Simulation summary

h-BN (space group P63/mmc); LDA; shear modulus (VRH average): 95.09 GPa; VRH Young's modulus: 232.1 GPa; stiffness matrix element C11: 904.0 GPa; stiffness matrix element C12: 206.9 GPa; stiffness matrix element C13: -2.39 GPa; vs expt.: Young's modulus 84.83 GPa (α, ceramic, 298 K, hot-pressed, parallel to pressing direction), C11 811 GPa (hexagonal layered, inelastic x-ray scattering), C12 169 GPa (single crystal, 300 K); BN (cubic, F-43m): shear modulus 409 GPa
TaNbN2 (space group Pm), +1% uniaxial strain along [100]; PBEsol; DOS within ~0.4 eV of EF: 0.133 states/eV per atom; strain-induced change in total energy: 1.452 meV atom⁻¹; uniaxial stress σ (positive in tension): 4.289 GPa
Tb₃Fe₃Zn (space group #63); PBE; volume per atom: 19.4 Å^3/atom
BiSbTe3, sheet, +3% biaxial strain in its plane; PBEsol; ionisation energy: 5.33 eV
Bi₃SbSTe₅ (space group #1); GLLB-SC; effective mass of electrons: 0.17 m₀
MgTi₄O₈ (space group #166), (0001) plane strained biaxially by +0.5%; PBEsol; a: 5.985 angstrom; lattice parameter c: 14.03 angstrom; volumetric mass density: 3.936 g/cm³; avg. NN distance rNN: 1.999 angstrom; shortest Mg–neighbor distance in the first coordination shell: 2.145 angstrom; distance from Mg to its farthest first-shell neighbor: 2.145 angstrom
B₂PN, nanosheet, ε_biax = -3% in plane; MACE-MPA-0 (machine-learned potential) (remark: doubtful: it relaxed to a cell whose proportions differ from the given one's by over 8%; without LO-TO splitting); highest phonon wavenumber at q = 0 (without LO–TO splitting): 1048 cm-1
BFN (space group #123), P4/mmm ordered phase, 33% dissimilar pairs; PBE+U; total magnetic moment per atom: 0.50 μB/atom